SG4 gives tetragonal HfNbN in P4/nmm a computed band gap of 0.00 eV.
DFT-LDA predicts that orthorhombic VCu<sub>3</sub>O<sub>6</sub> in Cmc2<sub>1</sub> has a magnetic moment of 0.00 μB/atom.
r2SCAN meta-GGA gives the (001) surface of Ag2Cu3 in P4/nmm (16.4 Å film) a density of states within about 0.2 eV of the Fermi level of 0.286 states/eV per atom.
r2SCAN meta-GGA gives tetragonal TaAuAl in P4/nmm a lattice constant a of 3.413 Å, a lattice constant c of 8.788 Å, a density of 13.13 g/cm³, a mean distance to the nearest neighbour of 2.710 Å and a shortest distance between two atoms of 2.704 Å.
r2SCAN+rVV10+SOC predicts that Si substituting for Al in NbRu2Al in Fm-3m (1 in 8) has a substitution energy of 0.54 eV.
r2SCAN+SOC predicts that neutral V<sub>Ta</sub> (next to 2 As and 4 P) in orthorhombic Ta<sub>2</sub>Nb<sub>4</sub>As<sub>3</sub>P<sub>3</sub> in Imm2 (48 atoms/cell) has a density of states within about 0.4 eV of the Fermi level of 0.348 states/eV per atom.
HSE06 hybrid DFT predicts that a (010)-oriented film of YPd<sub>6</sub>Zn<sub>5</sub> (t<sub>film</sub> ≈ 12 Å, surface ∥ parent {110}_tet, Li replacing the outermost Pd) has a density of states within about 0.2 eV of the Fermi level of 0.354 states/eV per atom.
r2SCAN+rVV10 gives rhombohedral Co<sub>3</sub>Al<sub>4</sub> (10-11) in R-3m (10.2 Å thick film) a surface energy of 2.31 J/m2.
r2SCAN+rVV10 gives neutral Mg<sub>Sb</sub> (5-fold site) in tetragonal MgLa<sub>2</sub>Ni<sub>4</sub>Sb<sub>3</sub> in P-4m2 (30 atoms/cell) a density of states within about 0.4 eV of the Fermi level of 0.584 states/eV per atom.
HSE06 hybrid DFT gives orthorhombic BaS<sub>3</sub> (010) in Aea2 (8.6 Å thick film) a mean distance to the nearest neighbour of 2.329 Å, a distance between the film's outermost nuclei of 7.103 Å and a shortest distance between two atoms of 2.059 Å.
SevenNet-l3i5 (machine-learned potential) predicts that trigonal BaMnWO<sub>6</sub> in P312 has a lowest optical phonon at the zone centre (negative if imaginary) of 80.18 cm⁻¹.
HSE12 gives tetragonal Ga<sub>4</sub>AlP<sub>4</sub>As (100) in I-4m2 (7.8 Å thick film) a computed smallest direct gap of 2.615 eV.
HSE06 hybrid DFT gives tetragonal U<sub>2</sub>Co<sub>2</sub>Al in P4/mbm a density of states within about 0.2 eV of the Fermi level of 0.609 states/eV per atom.
HSEsol+SOC predicts that the (110) surface of MgRuGa in I4mm (13.5 Å film) has a computed band gap of 0.00 eV.
PET-OMat-S (machine-learned potential) gives tetragonal V<sub>4</sub>Al<sub>5</sub> (001) in I4/mmm (7.1 Å thick film) a surface energy of 1.74 J/m2.
In experiments on bulk La2O3 (P-3m1), the band gap is 5.4 eV (single crystal, optical absorption edge). HSE06 hybrid DFT predicts that hexagonal La<sub>2</sub>O<sub>3</sub> (10-11) in P-3m1 (11.8 Å thick film) has a computed band gap of 1.89 eV.
PET-OMat-S (machine-learned potential) gives neutral V<sub>In</sub> in cubic CaAuAgIn in F-43m (vs. pure elements, 32 atoms/cell) a formation energy of 1.50 eV.
GFN1-xTB (tight binding) predicts that rhombohedral SnSi<sub>3</sub>CGe<sub>3</sub> in R3m has a density of states within about 0.4 eV of the Fermi level of 0.152 states/eV per atom.
r2SCAN meta-GGA predicts that tetragonal BeZn<sub>3</sub>S<sub>4</sub> (100) in I-42m (7.8 Å thick film) has an ionization potential of 6.55 eV.
r2SCAN meta-GGA predicts that tetragonal Zr<sub>2</sub>CoNiGe<sub>2</sub> in P-4m2 (remark: doubtful: it includes the strain energy of another functional's geometry) has an energy of mixing from ZrCoGe and ZrNiGe in the P4/nmm structure of -16.60 meV/atom.
vdW-DF-C09 gives Mo<sub>Sn</sub> in ilmenite-type CaSnO<sub>3</sub> (1 of 6 replaced) a net spin moment of the cell of 2 μB and a largest spin moment on one atom of 1.483 μB.
r2SCAN meta-GGA predicts that hexagonal Mg<sub>5</sub>Bi (10-10) in P-62m (4.8 Å thick film) has a computed band gap of 0.00 eV.
r2SCAN+D3(BJ) gives hexagonal Mg<sub>3</sub>Y<sub>3</sub>IrPt<sub>2</sub> (10-10) in P-62m (12.6 Å thick film) a work function of 3.08 eV.
r2SCAN+SOC predicts that monoclinic PdAu<sub>2</sub>Cu<sub>2</sub>Zn<sub>2</sub> (001) in C2/m (18.8 Å thick film) has a density of states within about 0.2 eV of the Fermi level of 0.276 states/eV per atom.